Computed values

Formula  Symmetry  Case  observed  Functional  Result
NbWS2Te2  P3m1  +2.4% uniaxial strain along [1-100]  -  PBE+D3(BJ)  mean lateral strain ε_lat -0.453 %
Li3N  P6/mmm  -0.5% biaxial strain in the (0001) plane  unstrained Li3N (P6/mmm): band gap = 2.2 eV (300 K)  GW (G0W0 from PBEsol)  computed band gap E_g 1.89 eV
cubic InAs  F-43m  -  bulk modulus = 58 GPa  GGA-PBE  compression modulus 48 GPa
Cr2PAs  Pmn21  -  -  MACE-MPA-0 (machine-learned potential)  atomic volume 13.4 Å³/atom
MgZnO2  P-3m1  -1.2% uniaxial strain along [11-20]  -  rigid-ion Morse (force field)  atomic volume 9.2 Å³/atom
Hf2Ta5N7  C2/m  -  -  GGA-PBE  atomic volume 11.1 Å³/atom
Cd2STe  P3m1  -  -  PET-OMAD-S (machine-learned potential)  elastic constant C44 8.65 GPa; polycrystalline Poisson's ratio ν (Hill average) 0.384; longitudinal sound speed in the polycrystalline material 3.407 km/s; polycrystalline transverse sound velocity 1.480 km/s; Debye temperature from elastic constants 161.5 K
ZrW2  Fd-3m  -3.6% biaxial strain in the (001) plane, other dimensions held  unstrained ZrW2 (Fd-3m): band gap = 0 eV (a metal, no gap)  PW91  computed band gap E_g 0.00 eV